First-principles data

Compound  Symmetry  Functional  Remark  Volume [Å3/atom]  observed
intermetallic HfZr3Mn8  P3m1  PET-OMat-S (machine-learned potential)  -  14.3  -
silver aluminum tungsten oxide (AgAlW2O8)  P2/c  PET-MAD-S 1.6+D3(BJ) (machine-learned potential)  -  11.4  -
Li5Al4  P-3m1  SevenNet-0 (machine-learned potential)  -  16.1  -
La4N3H3  P2/m  DFT (PBEsol)  -  16.8  -
indium monosulfide  C2/m  r²SCAN+D4  -  23.9  InS (Pnnm): volume = 23.29 Å³/atom (diffraction)
zinc cadmium selenide (Zn3CdSe4)  P-43m  DFT (LDA)  -  22.8  -
intermetallic MgAl4  P-1  EAM (force field)  doubtful  17.4  -
manganese nickel telluride (MnNiTe2)  R-3m  DFT (PBEsol)  -  20.0  -
orthorhombic tridymite (SiO2)  C2221  DFT (PBE)  -  15.7  volume = 15.08 Å³/atom (diffraction)
Ga5P2As3  Imm2  DFT (r2SCAN)  -  21.7  -
cadmium zinc oxide (CdZnO2)  Cm  DFT (PBE)  -  14.4  -
lead titanium telluride (PbTiTe3)  R3m  rev-vdW-DF2  -  30.5  -
intermetallic TaWMo  Fmm2  DFT (PBE)  -  16.6  -
magnesium zinc chloride (MgZnCl4)  C2/m  SevenNet-0+D3(BJ) (machine-learned potential)  -  21.9  -
AuCuSn2  P-3m1  PET-MAD-S 1.6 (machine-learned potential)  -  20.7  -
K4TiO4  P-1  DFT (PBEsol)  -  18.7  -
manganese metal  Fm-3m  DFT (PBEsol)  doubtful  10.4  Mn (I-43m): volume = 12.21 Å³/atom (298 K, diffraction)
GeSi5  P3m1  DFT (PBE)  -  21.0  -
GeC  P-6m2  GFN1-xTB (tight binding)  -  12.9  -
Cd3GeS4  R3m  DFT (PBEsol)  -  19.8  -
Mg2SSe  P3m1  PET-OMAD-S (machine-learned potential)  -  24.3  -
Al3Ba3Si2Ge  R32  MACE-MPA-0 (machine-learned potential)  -  27.7  -
intermetallic FeCo2  P-6m2  SevenNet-0 (machine-learned potential)  -  11.1  -
AsNbO4  Pmn21  PBE+D3(BJ)  -  14.8  -